First-principles data

compound  space group  system  method  result  experimental value
Pt₂BaBAs  I4mm, No. 107  -  DFT-r2SCAN  electronic DOS in a window of about ±0.2 eV centered on the Fermi energy 0.560 states/eV per atom; ħω_p (directional average) 1.865 eV; basal-plane Drude plasma energy ħω_p 2.187 eV; ωp ∥ c 0.935 eV; orientationally averaged ρλ figure of merit 29.43 10⁻¹⁶ Ω m²; in-plane ρλ product 21.41 10⁻¹⁶ Ω m²  -
AgIr₂La₂  Immm, No. 71  on the lattice of La2Ir2Cu  DFT-HSE06  electronic DOS in a window of about ±0.2 eV centered on the Fermi energy 0.507 states/eV per atom  -
ordered ZrAl₀.₅In₀.₅  Pmmm, No. 47  -  DFT-HSE06  electronic DOS in a window of about ±0.2 eV centered on the Fermi energy 0.492 states/eV per atom; mean Fermi velocity ⟨vF⟩ 5.508 10⁵ m/s; VRH shear modulus G 59.20 GPa; Young's modulus E in the Hill approximation 149.8 GPa; VRH Poisson's ratio 0.265; vL (polycrystal) 5.311 km s⁻¹  -
AuCo₂Zr₂  Immm, No. 71  -  DFT-PBEsol  electronic DOS in a window of about ±0.2 eV centered on the Fermi energy 0.888 states/eV per atom; spin polarization around the Fermi energy -4.06 %; VRH shear modulus G 45.09 GPa; Young's modulus E in the Hill approximation 124.1 GPa; largest local spin magnetic moment μ_spin 0.238 μ_B; VRH Poisson's ratio 0.376  -
Pd₂KP₂  I4/mmm, No. 139  -  DFT-HSE06  electronic DOS in a window of about ±0.2 eV centered on the Fermi energy 0.324 states/eV per atom  -
Sn₂Co  Fm3̄m, No. 225  +0.5% biaxial strain in the (001) plane  DFT-HSE06  electronic DOS in a window of about ±0.2 eV centered on the Fermi energy 0.416 states/eV per atom; mean Fermi velocity ⟨vF⟩ 7.901 10⁵ m/s; strain energy per atom 0.571 meV/atom; average in-plane stress (σxx + σyy)/2 (tensile > 0) 0.965 GPa  -
hexagonal CoMnGe  P6₃/mmc, No. 194  -  TM  electronic DOS in a window of about ±0.2 eV centered on the Fermi energy 0.784 states/eV per atom; spin polarization around the Fermi energy -18.26 %; largest local spin magnetic moment μ_spin 3.198 μ_B  ordered moment = 2.4 μB (hexagonal Ni2In-type, for Mn, NMR)
InGeSb  Cm, No. 8  on the lattice of InGeBi  DFT (LDA)  electronic DOS in a window of about ±0.2 eV centered on the Fermi energy 0.541 states/eV per atom; mean Fermi velocity ⟨vF⟩ 9.340 10⁵ m/s  -
L12 Ni₃Mn  Pm3̄m, No. 221  -  DFT (LDA)  electronic DOS in a window of about ±0.2 eV centered on the Fermi energy 1.317 states/eV per atom; mean Fermi velocity ⟨vF⟩ 2.090 10⁵ m/s; spin polarization around the Fermi energy 28.26 %; largest local spin magnetic moment μ_spin 2.696 μ_B  ordered moment = 3.15 μB (for Mn, atomically ordered alloy, approximate value)
InBa₅  P4/mmm, No. 123  -2.4% biaxial strain in the (100) plane  DFT-HSE06  electronic DOS in a window of about ±0.2 eV centered on the Fermi energy 1.207 states/eV per atom; strain energy per atom 5.476 meV/atom; average in-plane stress (σxx + σyy)/2 (tensile > 0) -0.598 GPa  -
GaPt₂Ti₃  P4/mmm, No. 123  -  DFT-PBEsol  electronic DOS in a window of about ±0.2 eV centered on the Fermi energy 0.970 states/eV per atom; VRH shear modulus G 89.03 GPa; Young's modulus E in the Hill approximation 229.2 GPa; elastic modulus C11 300.1 GPa; elastic modulus C12 108.9 GPa; elastic modulus C13 130.3 GPa  -
Hf6NiGe2  P-62m  +1% uniaxial strain along [0001]  LDA (VWN)  electronic DOS in a window of about ±0.2 eV centered on the Fermi energy 1.016 states/eV per atom  -
CoV₂  I4/mcm, No. 140  on the lattice of Ta2Co  DFT-r2SCAN  electronic DOS in a window of about ±0.2 eV centered on the Fermi energy 1.490 states/eV per atom  -
Ag₃Ni₂  R3̄m, No. 166  -  rev-vdW-DF2  electronic DOS in a window of about ±0.2 eV centered on the Fermi energy 0.819 states/eV per atom; spin polarization around the Fermi energy -29.38 %; largest local spin magnetic moment μ_spin 0.202 μ_B  -
CrP  Cmcm, No. 63  -  TM  electronic DOS in a window of about ±0.2 eV centered on the Fermi energy 0.913 states/eV per atom; mean Fermi velocity ⟨vF⟩ 2.507 10⁵ m/s  -
In₂Au₂B  Immm, No. 71  -  r2SCAN+SOC  electronic DOS in a window of about ±0.2 eV centered on the Fermi energy 0.285 states/eV per atom  -